Computed values

| compound | symmetry | system | theory | remark | result | observed |
|---|---|---|---|---|---|---|
| FrY2F7 | Cmmm, orthorhombic | V_F⁰ (site 1 of 3), 30-atom cell | DD-RSH-CAM | - | calculated largest energy gap near the Fermi level 7.745 eV; calculated E_gap (HOMO-LUMO) 3.236 eV; total magnetization of the cell 1 μ_B; largest local spin magnetic moment μ_spin 0.045 μ_B | - |
| delafossite ScCuO2 | R-3m | Lu substituting for Sc, 1 in 7 | r²SCAN | - | calculated largest energy gap near the Fermi level 2.527 eV; calculated E_gap (HOMO-LUMO) 2.527 eV | undoped ScCuO2 (3-layer polytype, R-3m): optical gap 3.88 eV (powder, UV-vis absorption spectra) |
| Na2ThF6 | P321 | - | HSE | - | calculated largest energy gap near the Fermi level 9.023 eV; calculated E_gap (HOMO-LUMO) 9.023 eV | - |
| Mg2BiPO6 | Cmcm, orthorhombic | - | WC | - | calculated largest energy gap near the Fermi level 3.664 eV; calculated E_gap (HOMO-LUMO) 3.664 eV | - |
| RbCrSe2 | R3m, rhombohedral | - | optB88-vdW+U | - | calculated largest energy gap near the Fermi level 0.817 eV; calculated E_gap (HOMO-LUMO) 0.817 eV | - |
| NaBaZrNbO6 | F-43m, cubic | - | HSE | - | calculated largest energy gap near the Fermi level 3.757 eV; calculated E_gap (HOMO-LUMO) 3.757 eV | - |
| RbC2O2 | P-1, triclinic | As_C, 1 in 12 | HSE | - | calculated largest energy gap near the Fermi level 2.078 eV; calculated E_gap (HOMO-LUMO) 1.490 eV; total magnetization of the cell 1 μ_B; largest local spin magnetic moment μ_spin 0.168 μ_B | - |
| Y2MnZrS6 | R3, rhombohedral | - | HSE | - | calculated largest energy gap near the Fermi level 2.546 eV; calculated E_gap (HOMO-LUMO) 2.546 eV; largest local spin magnetic moment μ_spin 4.499 μ_B | - |
| α-MoO3 | Pnma, orthorhombic | Ge_Mo, 25% Ge | r²SCAN | - | calculated largest energy gap near the Fermi level 0.447 eV; calculated E_gap (HOMO-LUMO) 0.000 eV | undoped MoO3 (orthorhombic alpha-MoO3, Pnma): band gap 3.2 eV |
| MgSnC2O6 | R-3, rhombohedral | Ga_C, 1 in 14 | HSE | doubtful: the cell isn't fully relaxed | calculated largest energy gap near the Fermi level 4.014 eV; calculated E_gap (HOMO-LUMO) 0.000 eV; total magnetization of the cell 1 μ_B; largest local spin magnetic moment μ_spin 0.074 μ_B | - |
| InGa4Al3N8 | Cm | neutral Al vacancy (site 2 of 3), 32-atom cell | HSE | - | calculated largest energy gap near the Fermi level 0.912 eV; calculated E_gap (HOMO-LUMO) 0.912 eV; total magnetization of the cell 3 μ_B; largest local spin magnetic moment μ_spin 0.676 μ_B | - |
| Zr3Si5C8 | P3m1, trigonal | B_C (site 5 of 8), 1 in 24 | r²SCAN+D3(BJ) | - | calculated largest energy gap near the Fermi level 0.870 eV; calculated E_gap (HOMO-LUMO) 0.870 eV | - |
| Na5H4F | R-3m, rhombohedral | - | LDA | - | calculated largest energy gap near the Fermi level 3.058 eV; calculated E_gap (HOMO-LUMO) 3.058 eV | - |
| BeCu2Br4 | I-42m | Se substituting for Br, 1 in 20 | DD-PBE0 | - | calculated largest energy gap near the Fermi level 2.427 eV; calculated E_gap (HOMO-LUMO) 1.800 eV; total magnetization of the cell 1 μ_B; largest local spin magnetic moment μ_spin 0.290 μ_B | - |
| delafossite CuAlO2 | R-3m | Se substituting for O, 1 in 14 | HSE | - | calculated largest energy gap near the Fermi level 2.768 eV; calculated E_gap (HOMO-LUMO) 2.768 eV | - |
| kesterite Cu2ZnGeS4 | - | Bi_Ge, 1 in 4 | HSE | - | calculated largest energy gap near the Fermi level 1.140 eV; calculated E_gap (HOMO-LUMO) 0.000 eV | undoped Cu2ZnGeS4 (I-4): band gap 2.07 eV (300 K, optical transmission) |
| ZnWO4 | P2/c | Ru substituting for Zn, 1 in 4 | r²SCAN0 | doubtful | calculated largest energy gap near the Fermi level 2.973 eV | - |
| MgZn3Sn2O8 | C2/m | - | BEEF-vdW | - | calculated largest energy gap near the Fermi level 1.467 eV; calculated E_gap (HOMO-LUMO) 1.467 eV | - |
| vacancy-ordered double perovskite Rb2ZrCl6 | Fm-3m | - | HSE | - | calculated largest energy gap near the Fermi level 4.903 eV; calculated E_gap (HOMO-LUMO) 4.903 eV | - |
| orthorhombic perovskite CdSnO3 | - | Ge_Sn, 1 in 8 | r²SCAN | - | calculated largest energy gap near the Fermi level 1.581 eV; calculated E_gap (HOMO-LUMO) 1.581 eV | undoped CdSnO3 (Pnma): band gap 3.0 eV (powder) |
| SeS | P212121, orthorhombic | P_S (site 2 of 2), 1 in 16 | r²SCAN+D3(BJ)-ATM | - | calculated largest energy gap near the Fermi level 0.857 eV; calculated E_gap (HOMO-LUMO) 0.376 eV | - |
| Y3AlC | Pm-3m, cubic | Zn_Al, 1 in 8 | r²SCAN0 | doubtful | calculated largest energy gap near the Fermi level 0.561 eV; calculated E_gap (HOMO-LUMO) 0.561 eV; total magnetization of the cell 5 μ_B | - |
| ZrO2 | Pca21 | Ca substituting for Zr, 1 in 8 | r²SCAN | - | calculated largest energy gap near the Fermi level 3.560 eV; calculated E_gap (HOMO-LUMO) 0.165 eV | ZrO2 (phase not stated): band gap 5.8 eV (gate oxide) |
| Hf2Zr2S3Se5 | P1, triclinic | - | optB88-vdW | - | calculated largest energy gap near the Fermi level 0.375 eV; calculated E_gap (HOMO-LUMO) 0.375 eV | - |